Simulation summary

According to r²SCAN+rVV10, the (100) surface of In4Bi3 (Cmcm) has a work function Φ of 4.27 eV.
At the r2SCAN level, RhIr2Sn3 (#38) shows a magnetization M of 0.00 Bohr magnetons per atom.
Measurements on TbFeO3 (Pnma) find a formation enthalpy of -1372 kJ/mol, or -2.845 eV/atom (298.15 K, solid-state electrochemical cells and DSC). At the r²SCAN+U level, TbFeO3 (terbium orthoferrite) (#161) shows a ΔHf of -2.84 eV per atom.
At the the bands' velocities (r²SCAN, with PBEsol's spin-orbit correction) level, HfTi2B6 (#191) shows an unscreened plasma frequency (r2SCAN, spin-orbit corrected where applicable) of 3.80 eV.
According to r²SCAN, from the optical spectrum, CaHf2N3 (Pnma) has an intraband plasma frequency of 4.66 eV.
Measurements on InTe (I4/mcm) find a density of 6.29 g/cm³ (298 K). Measurements on InTe (P63/mmc) find a band gap of 1.8 eV (film, 2 layers, scanning tunnelling spectroscopy). At the HSE06+D3 level, InTe (indium(II) telluride) (#194) shows a calculated direct band gap of 1.08 eV, a theoretical density of 5.93 g/cm³ and a signed distance to the hull of all other phases (positive above) of -18 meV/atom.
At the r2SCAN level, Sr8Ni7H24 (#139) shows a photon-energy span of the optically clear window above the lowest-lying plasmon mode of 0.00 eV, a hyperbolic bandwidth of 0.00 eV, a C* value in CIELAB colour space of 17, a lightness L* of 44, a CIE a* of 16 and a b* component in CIE L*a*b* color space of -6.
At the ensemble Monte Carlo (on r²SCAN's valleys corrected by HSE06) level, NaLuMg2Cd4Te8 (#164) (bands: hse06, direction: fastest, kelvin: 300, field: 100, length: 50) shows an electron ⟨v⟩ over the first 50 nm travelled at F = 100 kV/cm of 1.74 10⁷ cm/s and an electron mobility parallel to the electric field (Monte Carlo) of 470 cm²/Vs.
According to Ziman's formula (on r²SCAN's electron-phonon coupling, with PBEsol's spin-orbit correction), YBiTe (#129) (spin-orbit: if heavy) has a phonon-limited TCR at 300 K (r2SCAN, including any SOC correction) of 0.342 % per K.
At the r2SCAN level, CuZnSe2 (I-42d) shows a photon-energy span of the optically clear window above the lowest-lying plasmon mode of 0.12 eV, a hyperbolic bandwidth of 0.00 eV, a C* value in CIELAB colour space of 22, a lightness L* of 30, a CIE a* of 18 and a b* component in CIE L*a*b* color space of -13.
According to r2SCAN, Zr5Al2AsN (#15) has a theoretical density of 6.16 g/cm³, a cohesive energy per atom of 5.83 eV per atom and a N(EF) of 0.483 per eV per atom.
At the r2SCAN level, the (110) surface of ScCuSi2As4 (I-4) shows an ionization energy of 5.48 eV.
According to r2SCAN, WOs3B8 (#194) has a calculated band gap of 0.00 eV.
At the HSE06 level, Sr2Pb (C2/m) shows a calculated band gap of 0.00 eV.
At the Boltzmann equation in r²SCAN+rVV10 level, Tl2Sn2TeS4 (#15) (temperature: 300) shows a direction-averaged lattice thermal conductivity κL at 300 K from dispersion-corrected r2SCAN of 0.60 W m-1 K-1, a lattice thermal conductivity along the least conductive direction at 300 K (BTE, r2SCAN) of 0.52 W m-1 K-1, a κL anisotropy (max/min) at 300 K from the r²SCAN phonon BTE of 1.30, a mean fractional phonon linewidth at T = 300 K from r²SCAN Boltzmann transport calculations of 4.08 % and a ratio of coherence conductivity κc to total lattice thermal conductivity κL at 300 K (BTE with the r2SCAN functional) of 23.15 %.
Experimentally, SnO (P4/nmm) has a refractive index of 2.78 (at 589 nm). At the HSE06, on the structure from r²SCAN+rVV10, of the electrons alone, at long wavelengths level, SnO (tin(II) oxide) (#159) shows a birefringence Δn calculated with HSE06 of 0.030 and a refractive index from the HSE06 hybrid functional of 2.638.
At the linear response in r²SCAN level, CuSiP2 (I-42d) (spin-orbit: if heavy) shows an EPC constant λ of 0.67.
At the HSE06 level, K2ZnSiS4 (#15) shows a magnetization M of 0.00 Bohr magnetons per atom.
At the r2SCAN level, Al2WO6 (#162) shows a ΔHf of -2.83 eV per atom.
At the r2SCAN level, NaGeSi2As3 (#173) shows a signed distance to the hull of all other phases (positive above) of 198 meV/atom.
At the r2SCAN level, YInTeSe (#160) shows a mean atomic volume of 31.4 Å³/atom.
At the HSE06 with independent particles, at long wavelengths level, ZnBeSiTe4 (I-4) (wavelength: 193) shows a n(0) (HSE06, IPA) of 2.76 and a Δn(ω→0) (IPA on HSE06 bands) of 0.021.
According to r²SCAN+U, ordered K0.5Na0.5NiO2 (#12) has a magnetization M of 0.00 Bohr magnetons per atom.
According to HSEsol, Li2MgSnGeTe4 (#160) has a ΔHf of -0.64 eV per atom.